- monoclinic BiCs$_{2}$O$_{10}$SbSr$_{4}$ (space group No. 12): DFT-PBEsol shear modulus (Hill average) 48.02 GPa, Young's modulus (Hill average) 122.3 GPa, highest zone-centre vibration of the computed cell 675.7 cm⁻¹, median energy of the optical transitions 7.940 eV, energy of mixing from CsSr2BiO5 and CsSr2SbO5 in the Immm structure 0.274 meV/atom, Poisson's ratio (Hill average) 0.273
- trigonal Bi$_{2}$Cl$_{2}$STe (space group No. 156), bromine dopant on a chlorine site (site 1 of 2), substituted fraction x = 1/8: mBEEF (remark: doubtful: it includes the strain energy of another functional's geometry) substitution energy 0.32 eV
- monoclinic AlO$_{4}$Ta (space group No. 4): DFT-PBEsol volume 9.8 Å³/atom; vs experimental value: AlO4Ta (C2/m): volume = 11.73 Å³/atom (diffraction)
- trigonal Al$_{3}$CN$_{2}$Ti$_{9}$ (space group No. 164): DFT (LDA) density of states within about 0.4 eV of the Fermi level 0.927 states/eV per atom
- tetragonal Fe$_{4}$Pt$_{5}$ (space group No. 139): EAM (force field) elastic constant C44 92.23 GPa, highest zone-centre vibration of the computed cell 279.3 cm⁻¹, Poisson's ratio (Hill average) 0.372, longitudinal speed of sound in a polycrystal 4.217 km/s, transverse speed of sound in a polycrystal 1.905 km/s, elastic Debye temperature 271.8 K
- tetragonal Ir$_{9}$NiW$_{2}$ (space group No. 123), neutral iridium antisite on the nickel site, 48-atom supercell: DFT (r2SCAN) mean outward shift of the defect site's first shell of neighbours 0.008 Å, largest shift of a host atom 0.028 Å
- triclinic Al$_{11}$FeLa (space group No. 2), neutral interstitial hydrogen atom, 26-atom supercell: DFT (r2SCAN) density of states within about 0.4 eV of the Fermi level 0.414 states/eV per atom
- monoclinic Au$_{3}$Ge$_{8}$La$_{4}$Pt (space group No. 8): PET-MAD-S 1.6 (machine-learned potential) bulk modulus 79 GPa